compound; symmetry; case; theory; result; observed
LaIrGe; I4_1md; -; PBEsol; "electron-phonon-coupling-weighted log-average phonon energy 7.6 meV; intrinsic London penetration depth 109 nm; ξ_clean 128 nm; relative width of the superconducting gap distribution on the Fermi surface 66 %; twice the first moment of the Eliashberg function α²F(ω) 69 meV²"; -
Ca3Al2Ge2; Immm; -; PBEsol; electrical resistivity at 300 K 42.4 μΩ cm; -
Rb2KScBr6; Fm-3m; -; HSE06; calculated smallest valence-to-conduction band separation at the same k-point 4.69 eV; -
Pt3Cd2Zn; P4/mmm; -; r2SCAN; formation energy per atom -0.48 eV atom⁻¹; -
KIO3; Pna2_1; -; r2SCAN; "crystallographic density D_x 4.00 g/cm^3; signed distance to the hull of all other phases (positive above) -92 meV atom⁻¹; cohesive energy per atom 3.12 eV atom⁻¹"; KIO3 (P1): density = 3.89 g/cm³ (298 K)
BaAg4Te3; Cm; -; r2SCAN+rVV10; calculated band gap E_g 0.56 eV; -
NaTlBi2; P4/mmm; -; r2SCAN+rVV10; formation energy per atom -0.19 eV atom⁻¹; -
SrAl2O4; P2_1; -; HSE06; calculated band gap E_g 5.95 eV; band gap = 6.5 eV
K2SnBr6; P21/c; -; r2SCAN+rVV10; ε_s 5.9; -
BeSO4; I-4; -; r2SCAN+rVV10; magnetization M 0.00 Bohr magnetons per atom; -
BaAl(BO3)F2; P6_3/m; -; HSE06; calculated smallest valence-to-conduction band separation at the same k-point 8.52 eV; BaAl(BO3)F2 (P-62c): optical gap = 7.52 eV (UV absorption edge)
SrGa; Pm-3m; wavelength: 633, thickness: 10; r2SCAN; "CIELAB a* 3; b* -2; C* 3; α_sol (flat surface) 34 %; visible light transmittance of a 10 nm thick film 32 %; hyperbolic window width ΔE 0.00 eV"; -
As2S3; C2; -; r2SCAN+rVV10; magnetization M 0.00 Bohr magnetons per atom; -
RbAu; Pm-3m; start: r²SCAN; G0W0@r2SCAN; "lowest direct E_g^QP (G0W0 from r2SCAN) 3.08 eV; energy difference between the lowest direct and fundamental quasiparticle gaps (G₀W₀, r²SCAN starting point) 1.54 eV"; -
LiNi3O4; C2/m; -; r2SCAN+U; "crystallographic density D_x 5.81 g/cm^3; signed distance to the hull of all other phases (positive above) 5 meV atom⁻¹"; -
Y2C electride; R-3m; -; r2SCAN; "crystallographic density D_x 4.53 g/cm^3; signed distance to the hull of all other phases (positive above) -65 meV atom⁻¹; total density of states (TDOS) at E_F 0.42 per eV per atom"; -
CaSnP2Se6; P2_1; -; r2SCAN; magnetization M 0.00 Bohr magnetons per atom; -
Zn2P2S6; C2/m; -; r2SCAN+rVV10 with independent particles and HSE06's gap, at 589 nm; "birefringence Δn at 589 nm for a photon energy below the direct gap 0.393; sub-direct-gap refractive index n(589 nm) 2.61"; -
LiAg3Te4; Pnma; -; HSE06; calculated smallest valence-to-conduction band separation at the same k-point 0.99 eV; -
Gd2S3-type Sc2O3; Pnma; -; r2SCAN; magnetization M 0.00 Bohr magnetons per atom; -
Ca3Rh(CN)3; P6_3/m; -; r2SCAN; magnetization M 0.00 Bohr magnetons per atom; -
KVTeO6; Pnma; -; r2SCAN, of the electrons alone, at long wavelengths; "birefringence magnitude 0.087; n 2.074"; -
AgCdScI6; P312; -; r2SCAN+rVV10; electron effective mass m* 0.61 m_e; -
LiPt8Ga16; Fm-3m; -; r2SCAN; "α_sol (flat surface) 23 %; −Re(ε)/Im(ε) at a wavelength of 633 nm 2.31; reflectance at 633 nm 82 %; luminous transmittance in daylight (10 nm film) 51 %; ΔR between polarizations at 633 nm 0 points; intermediate-to-maximum principal plasma frequency ratio 1"; -
γ-PdCl2; P21/c; temperature: 600, doping: 21; r2SCAN; "electron transport effective mass at 600 K and a carrier density of 10²¹ cm⁻³ 1.12 m_e; complexity factor N_v*K* for n-type doping of 10²¹ carriers/cm³ at 600 K 1.5; n-type PF_max (best axis, 600 K, τ = 10 fs) 31.4 μW/(cm K²); conductivity effective mass m*_c at 600 K for a hole concentration of 10²¹ cm⁻³ 2.67 m_e; Fermi surface complexity factor at a hole concentration of 10²¹ cm⁻³ and 600 K 1.3; maximum p-type power factor along the best axis at 600 K (τ = 10 fs) 36.1 μW/(cm K²)"; -
Sc2RuAg3; P4/mmm; -; r2SCAN; mean atomic volume 17.8 Å^3/atom; -
Y2GeI2; R-3m; -; rev-vdW-DF2; formation energy per atom -1.29 eV atom⁻¹; -
Mg6SbPN2; P4/mmm; -; HSE06; magnetization M 0.00 Bohr magnetons per atom; -
Sn4P3; R-3m; -; r2SCAN; mean atomic volume 23.3 Å^3/atom; -
Ba2ZnMoO6; P4/mmm; -; HSE06; calculated band gap E_g 0.00 eV; -
Ir3Si; I4/mcm; -; PBEsol; "ξ_clean 180 nm; twice the first moment of the Eliashberg function α²F(ω) 196 meV²; relative width of the superconducting gap distribution on the Fermi surface 45 %; intrinsic London penetration depth 104 nm; electron-phonon-coupling-weighted log-average phonon energy 17.4 meV"; -
Cs4ZrTe3Se; R3c; -; HSE06; calculated smallest valence-to-conduction band separation at the same k-point 3.20 eV; -